DFT results

According to DFT (PBEsol), A15 V3Sb in Pm-3n (remark: doubtful: it includes the strain energy of another functional's geometry) has an E_form of -0.27 eV atom⁻¹. According to DFT (PBE), trigonal Ge₃SSe₂ in No. 164 has an a of 3.946 angstrom, a c of 9.660 angstrom, a crystallographic density Dx of 5.201 g cm⁻³ and a mean nearest-neighbour (NN) spacing of 2.777 angstrom. According to DFT (PBE), AgCuGeSe3 in Cm has a N(E) within ~0.2 eV of EF of 0.168 states/eV per atom. According to HSEsol, tetragonal InGeSbTe₄ in No. 119 has a calculated E_gap of 0.00 eV. At the MACE-MPA-0 (machine-learned potential) level, tetragonal Sr₂HfRuO₆ in No. 87 (remark: without LO-TO splitting) shows an ω_max(Γ) of 730 cm^-1. According to DFT (PBEsol), a 2D sheet of ZnH₂O₂ has an average electron effective mass of 0.54 m₀. According to DFT (PBEsol), monoclinic Rb₂GeSe₃ in No. 12 has an average electron effective mass of 0.94 m₀. At the DFT (PBE) level, GaAlP2 in P-4m2 (remark: without LO-TO splitting) shows an ω_max(Γ) of 423 cm^-1. At the PBE+U level, Li4MnB2O6 in Pnnm shows an a of 7.959 angstrom, a b lattice parameter of 9.327 angstrom and a c of 3.359 angstrom. According to DFT (PBE), tetragonal Cu₂GaN₂I in No. 119 has a volume per atom of 14.2 Å3/atom. According to DFT-LDA, hexagonal TaC in No. 189 has a N(E) within ~0.2 eV of EF of 0.621 states/eV per atom, a Hill shear modulus of 69.44 GPa, a VRH Young's modulus of 192.9 GPa, an elastic stiffness constant C11 of 312.9 GPa, an elastic stiffness constant C12 of 269.7 GPa and an elastic stiffness constant C13 of 233.4 GPa. In experiments on TaC (Fm-3m), the shear modulus is 221 GPa and the Young's modulus is 560 GPa. At the DFT (PBEsol) level, trigonal GeTaCSn in No. 156 shows an a of 3.274 angstrom, a c of 15.89 angstrom, a crystallographic density Dx of 8.649 g cm⁻³, a mean nearest-neighbour (NN) spacing of 2.317 angstrom, a shortest bond length from C to its first coordination sphere of 2.025 angstrom and a maximum first-shell bond length around carbon of 2.245 angstrom. According to DFT (PBE), B2 CoAl (under an applied pressure of 3 GPa) has a volume per atom of 11.4 Å3/atom. At the r2SCAN meta-GGA level, α-quartz BeF2 in P3121 (+2.25% shear strain between [11-20] and [0001]) shows a calculated minimum direct band gap of 9.609 eV. At the PET-MAD-S 1.6 (machine-learned potential) level, tetragonal ZrAuPb₂ in No. 129 shows a volume per atom of 23.7 Å3/atom. According to Stillinger-Weber (force field), a 2D sheet of W₂Se₃Te (+1% equibiaxial in-plane strain) has an E_strain of 2.783 meV per atom and a mean in-plane stress (σxx + σyy)/2 (negative in compression) of 1.348 N/m. According to SCAN, tetragonal CoIr₂Si₆ in No. 139 has a N(E) within ~0.2 eV of EF of 0.351 states/eV per atom. At the PET-OMat-S (machine-learned potential) level, monoclinic Mo₄As₃P in No. 5 (biaxially strained by -1% in the (100) plane) shows a volume per atom of 15.7 Å3/atom. According to DFT (PBE), cubic Si₅C₃ in No. 215 (remark: without LO-TO splitting) has an ω_max(Γ) of 647 cm^-1. According to DFT (PBEsol), O2-type LiCoO₂ (biaxially strained by -1.5% in the (0001) plane) has a calculated E_gap of 1.03 eV. At the DFT (PBEsol) level, cubic LiCoGa₂ in No. 225 shows a volume per atom of 12.3 Å3/atom. At the GFN1-xTB (tight binding) level, tetragonal RuO₂ in No. 136 (under an applied pressure of 3 GPa) shows a volume per atom of 10.4 Å3/atom. Experiment gives RuO2 (P42/mnm) at ambient pressure a volume of 10.46 Å³/atom (diffraction). At the GW (G₀W₀@PBE) level, rutile (TiO₂) (under biaxial strain of +2.25% in the (001) plane, other dimensions fixed) shows a calculated minimum direct band gap of 3.041 eV. When unstrained TiO2 (rutile, P42/mnm) is measured, the smallest direct gap is 3.2 eV. At the DFT (PBEsol) level, a 2D sheet of Ta₂W₂Se₃STe₄ shows an ionization energy of 5.04 eV.